Simulation summary

## HfSn2PtS8 [C2/m], -1.5% biaxial strain in the (100) plane
HSE results
average volume per atom: 22.3 A^3/atom

## YIrGa5 [P4/mmm]
MACE-MPA-0 (machine-learned potential) results
formation energy per atom: -0.57 eV per atom

## L12 TaRh3
BLYP results
average volume per atom: 15.4 A^3/atom
experiment: volume = 14.38 Å³/atom (diffraction)

## Hg3PbSe4 [P-43m]
LDA results
S-wave velocity of the polycrystalline material: 0.768 km/s
Debye temperature derived from elastic moduli: 83.72 K

## WPdPt [Cmcm], +2.4% biaxial strain in the (100) plane
PET-MAD-S 1.6 (machine-learned potential) results
remark: without LO-TO splitting
highest-frequency Γ mode without LO–TO splitting: 218 1/cm

## ScCdAlO4 [R3m]
GGA-PBEsol results
B0: 168 GPa

## IrGe2 [Fm-3m]
GGA-PBEsol results
D(E) averaged from about 0.2 eV below to about 0.2 eV above EF: 0.407 states/eV per atom
Hill shear modulus: 25.62 GPa
Young's modulus (Voigt–Reuss–Hill average): 72.90 GPa
second-order elastic constant C11: 186.9 GPa
second-order elastic constant C12: 142.3 GPa
second-order elastic constant C44: 28.14 GPa

## LuYBi2 [C2/m]
HISS results
average volume per atom: 30.7 A^3/atom

## TiSi2C3 [P3m1]
TASK results
remark: doubtful
conduction-band effective mass: 1.06 m_0

## LaLu5Bi2O6 [Cm]
MACE-MPA-0 (machine-learned potential) results
remark: doubtful: it relaxed to a cell whose proportions differ from the given one's by over 8%
S-wave velocity of the polycrystalline material: 1.788 km/s
Debye temperature derived from elastic moduli: 225.3 K

## KVCl6 [F-43m]
GGA-PBEsol results
remark: doubtful
reciprocal of the direction-averaged inverse hole effective mass: 1.502 m_0

## GaAlSSe2 [Cc], -3% biaxial strain in the (001) plane
PET-MAD-S 1.6 (machine-learned potential) results
remark: without LO-TO splitting
highest-frequency Γ mode without LO–TO splitting: 492 1/cm

## MgV2O6 [C2/m]
GGA-PBEsol results
average volume per atom: 13.2 A^3/atom
experiment: volume = 11.28 Å³/atom (diffraction)

## ReB2-type RuB2, +2% uniaxial strain along [0001]
r²SCAN results
cell parameter a: 2.897 Å
unit cell dimension c: 7.391 Å
density: 7.583 g/cm^3
mean nearest-neighbour distance: 1.967 Å
minimum first-shell coordination distance d_min of Ru: 2.225 Å
longest Ru–neighbour distance in the first coordination sphere: 2.228 Å
experiment: unstrained RuB2 (Pmmn): density = 7.567 g/cm³ (X-ray)

## In2Ga2AsP2Sb [P2], +1% biaxial strain in the (100) plane
r²SCAN results
average volume per atom: 25.9 A^3/atom

## Ir [R-3m]
GFN1-xTB (tight binding) results
average volume per atom: 15.4 A^3/atom
experiment: Ir (Fm-3m): volume = 14.15 Å³/atom (diffraction)

## LaCuO3 [R-3c], -1.5% biaxial strain in the (10-10) plane
TM results
calculated band gap: 0.00 eV

## Pb2TeCl2 [P-3m1]
GGA-PBEsol results
calculated Eg^dir: 1.324 eV

## Ni2GeSi [Pmc21]
GGA-PBEsol results
calculated band gap: 0.00 eV

## Li2ThSnSe4 [P2/m], -1% biaxial strain in the (001) plane
GGA-PBEsol results
average volume per atom: 23.7 A^3/atom

## SrPdRhGe2 [I-4m2]
GGA-PBEsol results
B0: 88 GPa

## NbRuAs [F-43m]
GGA-PBEsol results
Hill-averaged Poisson ratio: 0.342
polycrystalline longitudinal elastic wave velocity vl: 5.857 km/s
S-wave velocity of the polycrystalline material: 2.868 km/s
Debye temperature derived from elastic moduli: 371.9 K

## VNi [P21/m], +0.8% uniaxial strain along [010]
r2SCAN+rVV10 results
calculated band gap: 0.00 eV

## Hg3Zn2S4Te [R3m], on the lattice of Cd3Zn2S4Te
EV93 results
calculated band gap: 0.20 eV

## Cs2Bi2O5 [P1]
GGA-PBEsol results
formation energy per atom: -1.26 eV per atom

## In3Ga4NAs6 [Cm]
r²SCAN results
remark: without LO-TO splitting
highest-frequency Γ mode without LO–TO splitting: 538 1/cm

## AgGaTe2 [P1]
HSE results
remark: doubtful: it relaxed to a cell whose proportions differ from the given one's by over 8%
calculated band gap: 1.18 eV
experiment: AgGaTe2 (chalcopyrite, I-42d): band gap = 1.31 eV (300 K, direct)

## InTaO4 [I41/a]
r²SCAN results
lowest zone-center optical phonon frequency (negative if imaginary): 25.86 1/cm
direction-averaged optical dielectric constant: 4.710
directionally averaged long-wavelength refractive index: 2.170
birefringence n∥ − n⊥ relative to the optic axis: -0.092

## BaCu2O2 [I41/amd]
r²SCAN results
remark: without LO-TO splitting
highest-frequency Γ mode without LO–TO splitting: 612 1/cm

## K2MgSiS4 [I-42m]
TASK results
calculated band gap: 5.36 eV

## Na2ZnOTe [P4/mmm]
vdW-DF2 results
formation energy per atom: -1.14 eV per atom

## CaZnTa2N2O4 [I-42m]
mBEEF results
conduction-band effective mass: 0.54 m_0